Simulation summary

optB88-vdW run on half-Heusler lithium zinc arsenide finished: volume per atom = 17.9 Å3/atom
B3LYP run on half-Heusler titanium cobalt antimonide finished: calculated energy gap = 1.94 eV
PBEsol run on hexagonal niobium diboride finished: ΔEf = -0.79 eV atom⁻¹; vs expt.: formation enthalpy = -219 kJ/mol (298 K, calorimetry)
PBEsol run on Nb2ZrHfN4 (P-6m2, No. 187), on the lattice of HfTaNb2N4 finished: density of states within about 0.2 eV of the Fermi energy = 0.332 states/eV per atom